At the GGA-PBEsol level, a neutral Zn vacancy in Zn2Cd3S4Te [I-4m2] (30-atom cell) shows a calculated widest DOS gap near the Fermi level EF of 1.080 eV and a calculated HOMO-LUMO gap of 0.000 eV.
According to GGA-PBE, MnP-type zirconium monotelluride(100) surface [Pnma, orthorhombic] (14.8 Å thick) has a work function Φ of 4.52 eV.
At the r²SCAN level, ordered Hf0.25Zr0.5Ti0.25O2 [Cmmm, orthorhombic] shows a volume per atom of 12.1 Å3/atom.
In experiments on FeVO4 (P-1), the ordered moment is 4.51 μB (for Fe, the largest of three sites, along the ellipse's major axis, at 2 K, by neutron diffraction). According to PBE+U, FeVO4 (iron(III) vanadate) [Cmcm, orthorhombic] (remark: not the ground state) has a maximum local spin moment of 4.226 μB.
According to PET-MAD-S 1.6 (machine-learned potential), Cs2SnPbI6 [P4/mmm] has a mixing energy relative to CsSnI3 and CsPbI3 in the Pm-3m structure of 1.944 meV/atom.
At the r²SCAN level, Pb3SnSeTe3 [P4/mmm, tetragonal] (remark: doubtful: it includes the strain energy of another functional's geometry) shows a formation energy per atom of -0.47 eV atom⁻¹.
At the HSE level, a two-dimensional crystal of BiSbI6 [R3, rhombohedral] (thickness 1 layer) shows a calculated minimum direct band gap of 3.077 eV.
According to LDA, the (001) surface of Ge2Si3 [C2/m] (16.0 Å film, hydrogen-capped) has an ionization potential of 4.50 eV.
According to MACE-MPA-0 (machine-learned potential), a neutral Ga-on-Al antisite in Ga3AlO6 [R3] (40-atom cell, from the pure elements) has a formation energy of 3.02 eV.
At the GGA-PBE level, the (010) face of Ta2O5 (tantalum(V) oxide) [Pmmn, orthorhombic] (13.1 Å thick) shows an ionization potential of 5.61 eV.
According to PET-OMat-S (machine-learned potential), MgGePAs [R3m] has a lowest Γ-point phonon frequency excluding acoustic modes (imaginary reported as negative) of 59.35 cm-1.
At the GGA-PBEsol level, RuCoPdNiSi8 [Cm, monoclinic] shows a volumetric mass density of 5.448 g/cm³, an average nearest-neighbor distance ⟨dNN⟩ of 2.325 angstrom, a lattice parameter a of 13.12 angstrom, a b-axis length of 3.869 angstrom, a lattice constant c of 6.696 angstrom and a conventional unit-cell parameter β of 99.75 deg.
Experiment gives SiO2 (amorphous) an ionisation energy of 9.4 eV. At the GGA-PBEsol level, the (0001) face of quartz (silicon(IV) oxide) [P3221, trigonal] (7.3 Å thick) shows an ionization potential of 8.49 eV.
Experiment gives MgO (Fm-3m) an ionisation energy of 6.7 eV (MIES). According to revPBE, zinc-blende magnesium monoxide(110) surface (21.2 Å thick) has an ionization potential of 5.34 eV.
At the r²SCAN level, TaSiC2(11-20) surface [R3m, rhombohedral] (9.6 Å thick) (remark: doubtful: it includes the strain energy of another functional's geometry) shows a surface energy γ of 1.96 J m-2.
According to GGA-PBE, a neutral S vacancy (next to 3 Hg and 1 Mg) in ordered Mg0.5Hg0.5S [R3m, rhombohedral] (calculated in a cell of 28 atoms) has an average outward movement of the atoms coordinating the defect site of -0.317 angstrom and a maximum displacement of a host atom from its unrelaxed position of 0.633 angstrom.
At the PET-OMat-S (machine-learned potential) level, MgNSe3 [R-3, rhombohedral] (remark: doubtful: it includes the strain energy of another functional's geometry) shows a formation energy per atom of 0.03 eV atom⁻¹.
According to HSE, ordered Sn0.5Ge0.5(010) surface [Imm2, orthorhombic] (H-terminated 7.2 Å slab) has a calculated minimum direct band gap of 0.673 eV.
At the GGA-PBEsol level, a neutral Ga vacancy (next to 3 P and 1 Sb) in Ga2PSb [R3m] (32-atom cell) (remark: doubtful) shows a total magnetic moment per cell of 0.475 μB and a maximum local spin moment of 0.037 μB.
According to r²SCAN, a neutral C vacancy (next to 1 Nb and 5 Ta) in TiTa3Nb2C3 [Cm, monoclinic] (calculated in a cell of 27 atoms) has a density of electronic states g(E) within roughly 0.4 eV on either side of the Fermi level of 0.469 states/eV per atom.
At the GFN1-xTB (tight binding) level, ordered Al0.125In0.125Ga0.75P0.25As0.75 [Cm, monoclinic] shows a B0 of 62 GPa.
According to PET-MAD-S 1.6+D3(BJ) (machine-learned potential), Zn3S2Se [Imm2, orthorhombic] has a formation energy per atom of -0.99 eV atom⁻¹.
At the r2SCAN+rVV10 level, a sheet of HfTiSe2Te2 [P2/m] (1 layer) (remark: doubtful: it includes the strain energy of another functional's geometry) shows a formation energy per atom of -1.07 eV atom⁻¹.
Experiment gives CdTe (P63mc) a band gap of 1.47 eV (film, UV-Vis absorption). According to HSE06@PBE, wurtzite cadmium(II) telluride(10-10) surface (3.9 Å thick) has a calculated electronic band gap of 2.54 eV.
According to PET-OMat-S+D3(BJ) (machine-learned potential), a two-dimensional crystal of ordered In0.5Ga0.5Se [P3m1, trigonal] (thickness 1 layer) has a cleavage energy Ecl of 0.31 J m-2.
Experiment gives bulk NbAl3 (tI8 (Al3Ti type), I4/mmm) a band gap of 0 eV (a metal, no gap). According to GGA-PBE, the (100) surface of D022 NbAl3 [I4/mmm] (7.7 Å film) has a calculated electronic band gap of 0.00 eV.
At the MACE-MPA-0 (machine-learned potential) level, ordered AlIn0.5Ga0.5O3 [R3, rhombohedral] shows a Hill shear modulus of 98.38 GPa, an E_Hill of 252.1 GPa, a single-crystal elastic constant C11 of 364.5 GPa, a single-crystal elastic constant C12 of 155.0 GPa, a single-crystal elastic constant C13 of 102.9 GPa and a single-crystal elastic constant C33 of 297.4 GPa.
At the HSE06@PBE level, a neutral O interstitial in La2Si3O9 [P63/m, hexagonal] (calculated in a cell of 28 atoms) shows a calculated widest DOS gap near the Fermi level EF of 6.715 eV and a calculated HOMO-LUMO gap of 6.715 eV.
According to GGA-PBE, TiNiGe2 [Pmn21, orthorhombic] has a formation energy per atom of -0.32 eV atom⁻¹.
According to r2SCAN+D3(BJ), Ga2AlAs3(11-20) surface [P3m1, trigonal] (10.1 Å thick) has a CBM depth below vacuum of 4.30 eV.
According to GGA-PBE, ordered Na0.5Li0.5ScF4 [P2/m, monoclinic] has a formation energy per atom of -3.50 eV atom⁻¹.
In the lab, CaF2 (Fm-3m) shows an ionisation energy of 11.96 eV (printed as work function, counted from valence band top). At the r²SCAN level, the (111) surface of CaF2 [Fm-3m] (9.4 Å film) shows an ionization potential of 8.48 eV.